{"compound": "ordered SnSe₀.₇₅Te₀.₂₅", "space_group": "Cmmm", "system": "under biaxial strain of -1.2% in the (010) plane", "method": "PBEsol", "computed band gap [eV]": 0.00}
{"compound": "KAgHgS₂", "space_group": "C2/m", "system": "under biaxial strain of -3% in the (010) plane", "method": "PBEsol", "CBM effective mass [mₑ]": 0.14}
{"compound": "MnFe₆Ni₇", "space_group": "P4/mmm", "method": "PBEsol", "DOS near E_F (about ±0.4 eV) [states/eV per atom]": 0.956, "spin polarization near the Fermi level [%]": -6.07, "largest local magnetic moment (spin contribution) [Bohr magnetons]": 2.486}
{"compound": "BaPbMnO₄", "space_group": "I4mm", "method": "r2SCAN", "remark": "doubtful: the result may have an error that comes from the set-up or the analysis", "largest local magnetic moment (spin contribution) [Bohr magnetons]": 2.539}
{"compound": "Cs2BaCd2Se4", "space_group": "C2/m", "method": "PET-OMat-S (machine-learned potential)", "lowest zone-centre optic mode frequency (negative when imaginary) [cm^-1]": 33.17}
{"compound": "SrIrIn", "space_group": "Pnma", "method": "OFR2", "V/N [A^3/atom]": 23.3}
{"compound": "Pd₅Ag₂As", "space_group": "I4/mmm", "system": "under biaxial strain of -1.5% in the (110) plane", "method": "r2SCAN", "V/N [A^3/atom]": 15.6}
{"compound": "Cr2TiW2N5", "space_group": "P3m1", "system": "+2% biaxial strain in the (0001) plane, other dimensions held", "method": "PBEsol", "remark": "doubtful", "largest local magnetic moment (spin contribution) [Bohr magnetons]": 1.164}
{"compound": "AuNiCo₆In₄", "space_group": "P3m1", "system": "cell parameters taken from AuAgCo₆In₄", "method": "PBEsol", "total magnetic moment per atom [Bohr magnetons per atom]": 0.67}
{"compound": "Gd₂Sc₂O", "space_group": "P4/mmm", "system": "at a pressure of 8 GPa", "method": "LDA", "total magnetic moment per atom [Bohr magnetons per atom]": 2.80}
{"compound": "Sn₃S₃Se₂Te", "space_group": "P3m1", "system": "under biaxial strain of -0.8% in the (0001) plane", "method": "rev-vdW-DF2", "strain energy [meV per atom]": 1.333, "average in-plane stress (tensile positive) [GPa]": -0.927}
{"compound": "SmNiSi", "space_group": "I4₁md", "method": "PBEsol+U", "DOS near E_F (about ±0.2 eV) [states/eV per atom]": 0.907, "spin polarization near the Fermi level [%]": 28.27, "largest local magnetic moment (spin contribution) [Bohr magnetons]": 5.034}
{"compound": "NaIn3Sb2Te2", "space_group": "P-4m2", "method": "PET-MAD-S 1.6 (machine-learned potential)", "polycrystalline shear modulus in the Voigt-Reuss-Hill approximation [GPa]": 6.06, "Hill Young's modulus E_H [GPa]": 17.09, "C11 [GPa]": 57.56, "C12 [GPa]": 13.27, "C13 [GPa]": 24.08, "C33 [GPa]": 43.87}
{"compound": "TaCo", "space_group": "P4/nmm", "method": "HSEsol", "DOS near E_F (about ±0.2 eV) [states/eV per atom]": 0.432, "spin polarization near the Fermi level [%]": -32.88, "largest local magnetic moment (spin contribution) [Bohr magnetons]": 1.821}
{"compound": "Mg₄PtCu₃", "space_group": "P4/mmm", "method": "HSE06", "computed band gap [eV]": 0.00}
{"compound": "TaNb2MoCo8", "space_group": "P3m1", "system": "at 10 GPa", "method": "rev-vdW-DF2", "remark": "doubtful", "total magnetic moment per atom [Bohr magnetons per atom]": 0.00}
{"compound": "Rh₅Cu₃", "space_group": "Cmmm", "method": "r2SCAN", "Debye temperature from elastic wave velocities [K]": 395.8}
{"compound": "CaPt₆B₂", "space_group": "P6/mmm", "system": "at a pressure of 1.5 GPa", "method": "PBEsol+SOC", "DOS near E_F (about ±0.2 eV) [states/eV per atom]": 0.309}
{"compound": "VMoWReSe₈", "space_group": "Pmm2", "method": "HSE06+D3(BJ)", "DOS near E_F (about ±0.4 eV) [states/eV per atom]": 0.292}
{"compound": "TaW₂Ga", "space_group": "Ama2", "method": "r2SCAN", "formation energy from the elements [eV per atom]": -0.06}
{"compound": "BSe", "space_group": "P3̄m1", "method": "SCAN+rVV10", "lowest photon energy hν with α ≥ 10 μm⁻¹ [eV]": 3.646, "power reflection coefficient at 589 nm [%]": 22.51, "refractive index n (λ = 589 nm)": 2.805, "extinction coefficient at 589 nm": 0.000, "refractive index n (λ = 193 nm)": 3.015, "extinction coefficient at 193 nm": 2.175}
{"compound": "CdHg₃Zn₃Te₇", "space_group": "R3m", "system": "under biaxial strain of -1.2% in the (0001) plane", "method": "r2SCAN", "lattice strain perpendicular to the (0001) planes [%]": 0.846}
{"compound": "Al₈Pb", "space_group": "I4/mmm", "system": "cell parameters taken from Al₈Ge", "method": "r²SCAN+rVV10", "DOS near E_F (about ±0.2 eV) [states/eV per atom]": 0.383}
{"compound": "Sr2FeMoO6", "space_group": "P4/mmm", "measured": "Sr2FeMoO6 (tetragonal double perovskite, I4/m): saturation moment per atom = 0.326 μB (5 K, 11.69% Fe/Mo antisite defects)", "method": "vdW-DF", "total magnetic moment per atom [Bohr magnetons per atom]": 0.33}
{"compound": "KAg3ZrSe2S2", "space_group": "Cmm2", "system": "+2% biaxial strain in the (001) plane", "method": "r²SCAN0", "computed band gap [eV]": 3.02}
{"compound": "Ga₃In₃As₄Sb₂", "space_group": "P3m1", "method": "r2SCAN", "formation energy from the elements [eV per atom]": -0.28}
{"compound": "MgTiO₃", "space_group": "P4mm", "measured": "MgTiO3 (R-3): volume = 10.26 Å³/atom (diffraction)", "method": "PBEsol", "V/N [A^3/atom]": 12.2}
{"compound": "L12 Pt3In", "space_group": "Pm-3m", "system": "-1.6% uniaxial strain along [110]", "measured": "unstrained Pt3In (Pm-3m): volume = 15.86 Å³/atom (diffraction)", "method": "PBEsol", "V/N [A^3/atom]": 15.8}
{"compound": "MnPt₂Al", "space_group": "Cmmm", "system": "under biaxial strain of +3% in the (010) plane", "method": "rVV10", "remark": "not the ground state", "total magnetic moment per atom [Bohr magnetons per atom]": 1.08}
{"compound": "In2Ga2Al3Sb7", "space_group": "R3m", "method": "PET-OMat-S (machine-learned potential)", "polycrystalline shear modulus in the Voigt-Reuss-Hill approximation [GPa]": 23.08, "Hill Young's modulus E_H [GPa]": 58.66, "C11 [GPa]": 76.51, "C12 [GPa]": 27.06, "C13 [GPa]": 22.64, "C33 [GPa]": 86.25}
{"compound": "ordered WAl₀.₅In₀.₅S₄", "space_group": "C2/m", "system": "C2/m configuration, 100% heteroatomic pairs", "method": "HSE06", "mass density [g/cm^3]": 5.210, "mean nearest-neighbor separation [angstrom]": 2.343, "lattice constant a [angstrom]": 15.61, "b [angstrom]": 6.853, "c lattice constant [angstrom]": 11.51, "angle between the a and c axes of the conventional cell [degrees]": 127.5}
{"compound": "UO₂Br", "space_group": "Cmcm", "system": "[100] axis strained uniaxially by +0.8%", "method": "rVV10", "largest local magnetic moment (spin contribution) [Bohr magnetons]": 0.870, "strain energy [meV per atom]": 1.398, "stress along the uniaxial loading direction (positive for tension) [GPa]": 2.635}